Calculated properties

SrCaAl2O6 in P4/mmm, -0.75% uniaxial strain along [001]
functional: DFT (PBE)
volume: 10.9 Å³ per atom

MoO₆Re in Amm2, #38
functional: DFT-LDA
volume: 11.6 Å³ per atom

CdO in F4̄3m, #216
functional: DFT (PBEsol)
volume: 16.3 Å³ per atom
experiment: CdO (Fm-3m): volume 12.94 Å³/atom (diffraction)

S₃SeSn₄ in Cmmm, #65, +1.5% isotropic strain within the (001) plane
functional: DFT (PBEsol)
volume: 24.8 Å³ per atom

Pt₂Se₆Zr in P3̄m1, #164
functional: PBE+D3(BJ)
volume: 21.4 Å³ per atom

W2S3Se in P3m1
functional: optB88-vdW
volume: 19.0 Å³ per atom

Cl₂N₂Pb₂Si in C2/m, #12, pressure: 2 GPa
functional: DFT (PBEsol)
remark: doubtful: it relaxed to a cell whose proportions differ from the given one's by over 8%
volume: 19.3 Å³ per atom

HgSeTeZn in P3m1, #156
functional: PET-MAD-S 1.6 (machine-learned potential)
volume: 29.0 Å³ per atom

C₂HfNb in P4/mmm, #123, +4.5% isotropic strain within the (001) plane
functional: r2SCAN meta-GGA
volume: 12.7 Å³ per atom

InN₂Sc in P4/mmm, #123
functional: PW91
volume: 12.3 Å³ per atom

In₂Se₂SnTe₂ in R3m, #160
functional: DFT-LDA
volume: 27.0 Å³ per atom

F₂Ge in Pnma, #62
functional: PBE+D3(BJ)
volume: 16.4 Å³ per atom
experiment: F2Ge (P212121): volume 16.73 Å³/atom (diffraction)

Mg₃S₄Se₄Zn₅ in Pm, #6, -0.75% [010] uniaxial strain
functional: DFT (PBEsol)
volume: 22.0 Å³ per atom

GaIn₃P₄ in Amm2, #38, pressure: 6 GPa
functional: PET-OMat-S+D3(BJ) (machine-learned potential)
volume: 22.4 Å³ per atom

MgO₃Zr in I4/mcm, #140
functional: PET-OMat-S+D3(BJ) (machine-learned potential)
volume: 12.5 Å³ per atom

Cl₃Li₂ in R3̄c, #167
functional: DFT-LDA
volume: 17.3 Å³ per atom